- CaSnBi2O8 (space group Cmmm): r²SCAN average volume per atom 14 Å^3/atom
- SrMgAg2In2 (space group P-3m1), +1% biaxial strain in the (0001) plane: TM average volume per atom 24 Å^3/atom
- orthorhombic IrCo2PtSi4 (space group No. 47): GGA-PBEsol average volume per atom 12 Å^3/atom
- V2Mn3CoGa2 (space group R3m): MACE-MPA-0 (machine-learned potential) average volume per atom 12 Å^3/atom
- triclinic C10H16N2O8Pd (space group No. 1): rVV10 average volume per atom 9 Å^3/atom [experiment: volume 8.65 Å³/atom (200 K, diffraction)]
- tetragonal Ti5ZnSn2 (space group No. 139): GGA-PBEsol average volume per atom 17 Å^3/atom
- rhombohedral Ba2Cu3 (space group No. 166): r²SCAN average volume per atom 29 Å^3/atom
- rhombohedral Na2ZrSO6 (space group No. 148): HSE average volume per atom 10 Å^3/atom
- rhombohedral CuRhF6 (space group No. 148): r²SCAN average volume per atom 11 Å^3/atom
- hexagonal NdRh6Ge4 (space group No. 187), P = 4 GPa: GGA-PBEsol average volume per atom 15 Å^3/atom
- V2Os (space group P-3m1): r²SCAN average volume per atom 13 Å^3/atom
- tetragonal HgSn2Se3 (space group No. 139): GGA-PBEsol average volume per atom 25 Å^3/atom
- cubic Ni2SiO4 (space group No. 227): MACE-MPA-0 (machine-learned potential) average volume per atom 10 Å^3/atom [experiment: volume 9.30 Å³/atom (296 K, diffraction)]
- rhombohedral TaTiAl10 (space group No. 148), -0.5% (11-20) biaxial strain: GGA-PBEsol average volume per atom 16 Å^3/atom
- monoclinic Mg2SnO4 (space group No. 12): TPSS average volume per atom 12 Å^3/atom
- tetragonal YSbS (space group No. 129): GGA-PBEsol average volume per atom 23 Å^3/atom
- BaCa3O4 (space group Pm-3m): rSCAN average volume per atom 16 Å^3/atom
- tetragonal MoCo4Al5 (space group No. 123), -1.2% (001) biaxial strain: optPBE-vdW average volume per atom 12 Å^3/atom
- rhombohedral Ga2B2P3Sb (space group No. 160): HSE average volume per atom 17 Å^3/atom
- orthorhombic HfZr2CoNi2Al3 (space group No. 38), -2% (001) biaxial strain: r2SCAN+SOC average volume per atom 15 Å^3/atom
- tetragonal ZrTiSi (space group No. 139): SCAN average volume per atom 17 Å^3/atom
- triclinic C6H6BIO2 (space group No. 2), P = 1 GPa: rVV10 average volume per atom 11 Å^3/atom [experiment: C6H6BIO2 (P-1) at ambient pressure: volume 12.37 Å³/atom (193 K, diffraction)]
- orthorhombic C7F9N (space group No. 43): r2SCAN+D3(BJ) average volume per atom 12 Å^3/atom
- MgLa2SiO6 (space group R-3): r²SCAN average volume per atom 11 Å^3/atom
- CdGaSiN3 (space group Cc): MACE-MPA-0 (machine-learned potential) average volume per atom 12 Å^3/atom
- tetragonal La2Ir3CuGa4 (space group No. 115), +1% (110) biaxial strain: GGA-PBEsol average volume per atom 19 Å^3/atom
- In2Ga2S5Se (space group C2): GGA-PBEsol average volume per atom 20 Å^3/atom
- Sc2SnGeSb2Te8 (space group Pm): rev-vdW-DF2 average volume per atom 31 Å^3/atom
- tetragonal Pd2Cu3 (space group No. 139): EAM (force field) (remark: doubtful: it relaxed to a cell whose proportions differ from the given one's by over 8%) average volume per atom 13 Å^3/atom
- In2SnS (space group I-42d), +3% biaxial strain in the (001) plane: MACE-MPA-0+D3(BJ) (machine-learned potential) average volume per atom 31 Å^3/atom
- L10 NiFe: SevenNet-l3i5 (machine-learned potential) average volume per atom 11 Å^3/atom [experiment: volume 11.49 Å³/atom (diffraction)]
- CmS2 (space group P21/m), +1.6% uniaxial strain along [001]: PBEsol+D4 average volume per atom 19 Å^3/atom